First-principles data

At the r2SCAN, from the optical spectrum level, NaTlBi4 (Pmmm) shows a plasma frequency ωp of the free electrons of 6.20 eV.

According to AMSET without the carriers' screening of phonons (r2SCAN's bands fitted to HSE06's, with spin-orbit coupling), 2H-MoTe2 (P63/mmc) (temperature: 600, bands: hse06, carriers: holes, doping: 19) has a thermoelectric power from AMSET for 10¹⁹ holes/cm³ at 600 K of 469 μV K⁻¹, a maximum p-type power factor at 600 K from AMSET of 55.4 μW/(cm K²), a p-type PF_max (AMSET, best axis, 600 K) of 79.6 μW/(cm K²), an AMSET peak σS² along the most favorable axis divided by σS² along the least favorable axis at equal p-type doping and 600 K of 10.8 and a ZT_max (p-type, T = 600 K, κph assumed) of 1.74.

According to r²SCAN, the (011) surface of KHg2 (Imma) has an E_vac − EF of 2.5 eV.

At the r2SCAN+rVV10 level, Ge5As5P16 (P-1) shows a cell volume per atom of 22 Å3/atom.

At the r²SCAN level, the ZrDyB₄(10-12) surface (P6/mmm) shows an E_vac − EF of 3.5 eV.

According to GGA-PBEsol, Pb2Sb2O7 (Ima2) has a magnetic moment of 0.0 μ_B/atom.

According to r2SCAN, with a whole hole, SF₇B (P6₃mc) (element: S, hole: whole) has a S K-edge energy at the first inflection point (full core hole) of 2477.9 eV, an energy of the first absorption maximum at the sulfur K edge in the full-core-hole (FCH) approximation of 2478.4 eV, an absorption cross-section at the first S K-edge peak with a full core hole of 1.404 Mb and a photon energy of the most intense S 1s NEXAFS resonance with a full core hole of 2478.4 eV.

At the r2SCAN, of the electrons alone, at long wavelengths level, V₃Mg₄NaO₁₂ (I-42d) shows an optical birefringence of 0.072 and a refractive index n of 1.859.

At the HSE level, Zn4In5RhV2O18 (C2/m) shows an ω_max(Γ) in HSE06 without LO-TO splitting of 859 1/cm, a HSE06-calculated scattering efficiency S of the strongest Raman band above 50 cm⁻¹ of 413.9 10⁻⁹ per cm and steradian, a total Raman scattering efficiency above 50 cm⁻¹ (HSE06, LO modes excluded) of 1094.4 10⁻⁹ per cm and steradian, a fraction of the total integrated Raman intensity in the strongest peak (HSE06) of 38 % and a HSE06 Raman shift of the most intense line of 859 1/cm.

According to r²SCAN, ZnBeTe2 (I-42d) has a G of 33 GPa and an E-modulus of 82 GPa.

According to r²SCAN, MgSiN₂ (Pmc2₁) (remark: without LO-TO splitting) has a maximum zone-center phonon frequency (no LO-TO splitting) of 953 1/cm. Measurements on MgSiN2 (wurtzite-derived orthorhombic, Pna21) find a highest zone-centre phonon of 1026 cm⁻¹ (powder, Raman).

At the Boltzmann equation in r2SCAN+U level, LaVO4 (P21/c) (temperature: 600) shows a mean phonon thermal conductivity κph at 600 K calculated using r2SCAN with a Hubbard U correction of 1.44 W m⁻¹ K⁻¹, a lowest directional κL at 600 K (r2SCAN+U, phonon BTE) of 1.32 W m⁻¹ K⁻¹, a ratio of maximum to minimum directional lattice thermal conductivity at 600 K from the Boltzmann transport equation with r2SCAN+U of 1.23, an average phonon linewidth-to-frequency ratio at 600 K from the Boltzmann transport equation with r2SCAN+U of 6.31 % and a relative contribution of phonon coherences to the lattice thermal conductivity at 600 K (BTE, r2SCAN+U) of 41.28 %.

According to r²SCAN, BiSc₃Sb₂ (Immm) has an E_f of -1.0 eV per atom.

According to r²SCAN, Au₃GdO₆ (C2/c) has a cell volume per atom of 14 Å3/atom.

At the r²SCAN level, LaNb7O19 (P1) (temperature: 300) shows a max. principal κL (300 K, BTE, r2SCAN) of 4.06 W m⁻¹ K⁻¹, an isotope-pure κph at T = 300 K, averaged over directions (BTE, r2SCAN) of 2.68 W m⁻¹ K⁻¹, a Γ_4ph/Γ_total of heat-carrying phonons at 300 K (r2SCAN, BTE) of 8.9 %, a r2SCAN BTE mean free path Λ50 at 50% thermal conductivity accumulation at 300 K of 9.4 nm, an aa component of the lattice thermal conductivity tensor at 300 K (BTE with r2SCAN force constants) of 1.83 W m⁻¹ K⁻¹ and a κ_lat,b (300 K, BTE, r2SCAN) of 4.06 W m⁻¹ K⁻¹.

According to r²SCAN, AuAgNa₂O₄ (P2/m) has a magnetic moment of 0.0 μ_B/atom.

According to r²SCAN, the Cr₄C₃N(3 1 1) surface (Fmm2) (no spin) has a surface energy σ of 3.8 J/m2.

At the r2SCAN+rVV10 level, Mo₁₁Zn₅Li₆N₂₂ (P3m1) shows a volumetric mass density of 6.62 g/cm³, an energy relative to the most stable decomposition products of 73 meV per atom, a cohesive energy Ec of 4.94 eV per atom and a DOS at EF of 0.26 per eV per atom.

According to r²SCAN, Sc2HfB4N (R-3m) has an E_f of -1.3 eV per atom.

At the r²SCAN level, Mg2Mn3O8 (C2/m) shows a calculated E_gap of 2.3 eV.

At the PBE0 level, BaSiO₂CN₂ (Cm) shows a calculated E_gap of 6.2 eV.

At the a learned potential, on a structure that the potential relaxed and DFT didn't level, TaCs₃Te₄ (I-43m) shows a MLIP-relaxed volume (no DFT relaxation) of 45.78 Å3/atom, an E_f (MLIP energy and geometry, not DFT-relaxed) of -0.941 eV per atom and a MLP-predicted formation energy with respect to competing phases for a structure relaxed by the MLP only, without DFT of 61 meV per atom.

At the r²SCAN level, the SiC(0001) surface (P-3m1) shows a surface energy σ of 3.4 J/m2. Measurements on SiC (hexagonal, P63mc) find a mean surface energy of 3 J/m².

According to r²SCAN, InGeTaO₆ (P4₂nm) has a G of 106 GPa and an E-modulus of 276 GPa.